Ba4O3F (Pm-3m) / r2SCAN-L / density of states within about 0.2 eV of the Fermi energy 0.239 states/eV per atom
TiRuIrSn (I-4m2) / PET-OMAD-S (machine-learned potential) / C44 110.7 GPa / polycrystalline Poisson's ratio ν (Hill average) 0.294 / polycrystalline longitudinal elastic wave velocity vl 5.330 km/s / polycrystalline shear wave velocity 2.878 km/s / θD from the mean sound velocity 385.2 K
CdZn₃Te₃Se (#25) / MS0 / directional harmonic mean hole mass ⟨1/mh*⟩⁻¹ 0.467 m_e
γ-Si₃N₄ (#227) / vdW-DF-C09 / computed minimum direct band gap 3.381 eV [experiment: band gap 4.85 eV (powder, soft X-ray emission and absorption)]